First-principles data

Formula  Symmetry  Case  Method  Remark  Result  expt.
BaZnCO$_3$F$_2$  No. 176  biaxially strained by -1.5% in the (10$\bar{1}$0) plane  DFT (PBEsol)  doubtful  directionally averaged hole effective mass (harmonic mean) 6.974 m0  -
bismuth aluminum iron oxide Bi$_2$AlFeO$_6$  No. 38  -  RPBE  doubtful: it includes the strain energy of another functional's geometry  E$_{form}$ -1.49 eV/atom  -
molybdenum (Mo)  No. 139  -  PET-OMat-S (machine-learned potential)  -  atomic volume 16.1 A^3/atom  Mo (Im-3m): volume = 15.59 Å³/atom (diffraction)
ThY  Pm-3m  -  SevenNet-0 (machine-learned potential)  -  E$_{form}$ 0.13 eV/atom  -
intermetallic CoPd  No. 123  -  DFT (PBE)  -  DOS near E$_F$ (about ±0.2 eV) 1.222 states/eV per atom; mean Fermi speed 3.228 10⁵ m/s; spin polarization near E$_F$ -77.52 %; largest on-site spin moment 1.896 Bohr magnetons  Co0.5Pd0.5 (alloy, Fm-3m): ordered moment = 1.97 μB (for Co, magnetic diffuse neutron scattering)
cadmium zinc selenide CdZnSe$_2$  No. 160  -  HSE06@PBE  -  calculated lowest direct bandgap 1.415 eV  CdZnSe2 (alloy, F-43m): band gap = 2.1 eV (experimental value quoted from Adachi's 2009 compilation)
K2NaBiF6  #123  -  DFT (PBEsol)  -  a-axis lattice constant 4.492 Å; lattice constant c 9.274 Å; volumetric mass density 3.763 g/cm³; mean distance to the closest neighbouring atom 2.332 Å; minimum first-shell distance around Na 2.246 Å; largest Na–ligand distance in the first coordination shell 2.426 Å  -
strontium hafnium oxide (SrHfO$_3$)  No. 38  P = 10 GPa  DFT (PBEsol)  -  calculated lowest direct bandgap 3.940 eV  SrHfO3 (Pnma): band gap = 6.1 eV (film, spectroscopic ellipsometry)